First-principles data

crystal  space group  functional  bulk modulus B0 [GPa]  measured
Cu3ScIn2O6  P63/mcm  r²SCAN+U  140  -
NaBiSe2  C2/c  r²SCAN+rVV10  27  -
LuI3 (lutetium(III) iodide)  R-3c  r2SCAN  18  -
Cr4Ga  R-3m  r2SCAN  110  -
Cu2In2Te3S  C2  r²SCAN+rVV10  57  -
AlP (aluminium phosphide)  Iba2  r2SCAN  84  AlP (F-43m): bulk modulus 95 GPa
Rb4Cu6O5  P-62c  r²SCAN+U  28  -
C8F  P-6m2  r2SCAN  141  -
ScAl3  I4/mmm  r2SCAN  91  ScAl3 (L12 ordered cubic, Pm-3m): bulk modulus 91.5 GPa (298 K)
Li2PbTeO6  R3  r²SCAN+rVV10  122  -
B4As3P  I-42m  r2SCAN  148  -
HfTiO4 (hafnium titanate)  I41/amd  r²SCAN+U  212  HfTiO4 (columbite-type (alpha-PbO2), disordered cations, Pbcn): bulk modulus 147 GPa (ceramic, 300 K, high-pressure x-ray diffraction)
Sc3ZnO  Pm-3m  PBEsol  110  -
Zn3GeP2Se2  I-42d  r²SCAN+rVV10  77  -
Nb3SiC3  P63/mmc  PBEsol  268  -
Fe2Co2NiAl  P-3m1  r2SCAN  183  -
YCuSeS  P3m1  r2SCAN  72  -
YIrGe  Pnma  r2SCAN  145  -
PbRh2TiO6  C2/m  r2SCAN  102  -
Y5Ge13  Cmme  r2SCAN  76  -
Ba8AgP5  I-4  r²SCAN+rVV10  33  -
RbNa2PO4  Pna21  r2SCAN  49  -
Li7N2H  R-3m  r²SCAN+rVV10  41  -
Zr4CN3  I4/mmm  PBEsol  261  -